Calculated properties

2H-AlP, at 4 gigapascals
functional: PBEsol
volume: 19.6 Å^3/atom

δ′-NbN
functional: CHGNet 0.3.0 (machine-learned potential)
volume: 10.9 Å^3/atom
experiment: volume = 10.55 Å³/atom (diffraction)

trigonal YLaO₃ (P3̄m1, trigonal), (0001) in-plane biaxial strain of -3%
functional: PBEsol
volume: 14.2 Å^3/atom

Na8InHg3Pb4 (P-6m2), -1.5% biaxial strain in the (0001) plane
functional: LDA
volume: 25.6 Å^3/atom

monoclinic ZnMgO₂ (Cm, monoclinic), uniaxial strain ε = -0.75% along [100]
functional: PBE
volume: 12.2 Å^3/atom

CsRbPbBrI5 (Imm2)
functional: PBEsol
volume: 41.8 Å^3/atom

rock-salt TiN (Fm-3m)
functional: r²SCAN
volume: 9.5 Å^3/atom
experiment: volume = 9.49 Å³/atom (diffraction)

orthorhombic NbTi₃Si₂Ge₂ (Pmmm, orthorhombic)
functional: LDA
volume: 14.8 Å^3/atom